First-principles data

AuSiP (R3m) was studied in r²SCAN, where its bulk modulus equals 88 GPa. Within the RPA on the volume (on PBEsol's orbitals), tetralithium orthosilicate (Li4SiO4) (Cm) is found to have a volume by the RPA of 9.18 Å³ per atom. Li7YbBi3 (I4mm) was studied in r²SCAN+rVV10, where its energy of formation equals -0.6 eV/atom. CsBe2H5 (C2) was studied in r²SCAN, where its density equals 2.44 g/cm³ and its cohesive energy equals 2.72 eV/atom. In experiments on CaTa2O6 (Pnma), the volume is 12.41 Å³/atom (diffraction). CaTa2O6 (C2/c) was studied in r²SCAN, where its volume equals 11 Å³/atom. Within r²SCAN, Li8GdAg (C2/m) is found to have a volume of 21 Å³/atom. cubic Ca3PCl3 was studied in an optimally tuned hybrid, where its calculated band gap equals 3.6 eV. Mg(PO2F2)2·2H2O (P-1) was studied in HSE06+D3, where its volume equals 11 Å³/atom.